{"compound": "ScGaN2", "space_group": "R3m, no. 160", "system": "with the lattice vectors of GaAlN2", "method": "PET-OMat-S (machine-learned potential)", "remark": "without LO-TO splitting", "highest phonon wavenumber at q = 0 (without LO–TO splitting) [cm^-1]": 765}
{"compound": "ZnMgO2", "space_group": "Pmn21, no. 31", "system": "under uniaxial strain of -1% in the [010] direction", "method": "GGA-PBE", "longest O–neighbour distance in the first coordination sphere [angstrom]": 2.020, "mean ε_trans [%]": 0.338}
{"compound": "SnFe3", "space_group": "Fm-3m, no. 225", "method": "LDA", "formation energy from the elements [eV atom⁻¹]": 0.04}
{"compound": "cristobalite-type boron arsenate", "method": "LDA", "formation energy from the elements [eV atom⁻¹]": -1.85}
{"compound": "TaNb3P4", "space_group": "R-3m", "method": "MACE-MPA-0 (machine-learned potential)", "elastic tensor component C44 [GPa]": 141.6, "ν (Hill average)": 0.276, "isotropic aggregate VP [km s⁻¹]": 5.734, "vt (polycrystal) [km s⁻¹]": 3.187, "elastic-constant Debye temperature TD [K]": 427.5}
{"compound": "TeSe", "space_group": "P4/mmm, no. 123", "system": "-2.25% [110] uniaxial strain, lateral dimensions fixed", "method": "GGA-PBEsol", "mean distance to the closest neighbouring atom [angstrom]": 2.897, "shortest bond length from Te to its first coordination sphere [angstrom]": 2.897, "longest Te–neighbour distance in the first coordination sphere [angstrom]": 2.982}
{"compound": "Ag7CuO4", "space_group": "R-3m, no. 166", "system": "biaxial ε∥ = -1%, (10-10) plane", "method": "BLYP+D3(BJ)", "remark": "doubtful: the gap is so narrow that the bands may be crossed or inverted", "computed lowest direct band-gap energy E_dir [eV]": 0.073}
{"compound": "LiBiZrTiO6", "space_group": "Cm", "method": "WC", "reciprocal of the direction-averaged inverse hole effective mass [m_0]": 1.785}
{"compound": "fergusonite lutetium tantalate", "space_group": "C2/c, no. 15", "method": "GGA-PBE", "remark": "doubtful: it includes the strain energy of another functional's geometry", "relative energy vs. the P2/c polymorph [meV/atom]": 5.54}
{"compound": "MgHf2O5", "space_group": "Cmcm", "method": "MACE-MPA-0 (machine-learned potential)", "compression modulus [GPa]": 133}
{"compound": "Al2GaSbAs2", "space_group": "I-4m2, no. 119", "method": "LDA", "volume [A^3/atom]": 24.3}
{"compound": "rhombohedral indium oxide", "expt.": "volume 12.61 Å³/atom (diffraction)", "method": "r²SCAN", "volume [A^3/atom]": 12.8}